Calculated properties

Crystal; Space group; Case; Functional; Remark; Result; experimental value
monoclinic Cs₂RbInF₄; P2/m, No. 10; -; PET-MAD-S 1.6+D3(BJ) (machine-learned potential); -; volume 23.8 Å³/atom; -
orthorhombic ordered Sc₀.₈₇₅Ga₀.₁₂₅N; Cmmm, No. 65; -; PBEsol; -; bulk modulus K 212 GPa; -
rhombohedral CaScSeS; R3m, No. 160; -; PET-MAD-S 1.6 (machine-learned potential); without LO-TO splitting; top zone-centre optical mode 286 cm^-1; -
tetragonal BaMgAl₃; I4̄m2, No. 119; +1% [100] uniaxial strain; r2SCAN; -; volume 25.4 Å³/atom; -
magnetite (iron(II,III) oxide); Fd3̄m, No. 227; 20 GPa; r2SCAN; doubtful: the run may have ended in a false, metastable or unconverged electronic or spin state; total magnetic moment per atom 2.00 μB per atom; Fe3O4 (spinel, Fd-3m) at ambient pressure: saturation moment per atom = 0.6 μB (from saturation magnetisation)
Cs2TeI6; Fm-3m; -; PBEsol; -; "longitudinal wave velocity of the polycrystalline aggregate 2.006 km s⁻¹; transverse elastic wave velocity in the polycrystal 1.106 km s⁻¹; elastic Debye temperature θD 104.4 K"; -
trigonal Co₂Sn₃; P3̄m1, No. 164; -; AM05+SOC; -; density of states N(E) averaged over approximately EF ± 0.2 eV 0.513 states/eV per atom; -
rhombohedral KGeP; R3m, No. 160; -; TASK; -; mh* (harmonic average over directions) 0.734 m_0; -
beta-zirconium molybdate; -; -1% [100] uniaxial strain; PBEsol; -; volume 12.9 Å³/atom; unstrained ZrMo2O8 (C2/c): volume = 13.00 Å³/atom (diffraction)
CrB-type niobium monoboride; -; -; AM05; -; volume 11.2 Å³/atom; volume = 11.39 Å³/atom (diffraction)
tetragonal LiCdPTe₄; I4̄, No. 82; -; DD-RSH-CAM; -; calculated direct band gap 2.063 eV; -
tetragonal Be₂Mg₂SeTe₃; P4̄m2, No. 115; -; r2SCAN; -; volume 26.2 Å³/atom; -
tetragonal Nb₂NiAl₈; P4/mmm, No. 123; -; HSEsol; -; calculated bandgap energy 0.00 eV; -
delta-tungsten mononitride; -; biaxially strained by +1% in the (101̄0) plane; HSE06; -; calculated bandgap energy 0.00 eV; -
rhombohedral GaAl₆As₅Bi₂; R3m, No. 160; -; r2SCAN; -; "density 4.797 g/cm^3; mean NN distance 2.496 Å; lattice parameter along the a axis 4.148 Å; c-axis lattice parameter 71.40 Å; ⟨dNN⟩ (Bi site, 4-fold coordination) 2.663 Å"; -
tetragonal BaCaZn; P4/nmm, No. 129; -; PET-OMAD-S (machine-learned potential); -; volume 34.1 Å³/atom; -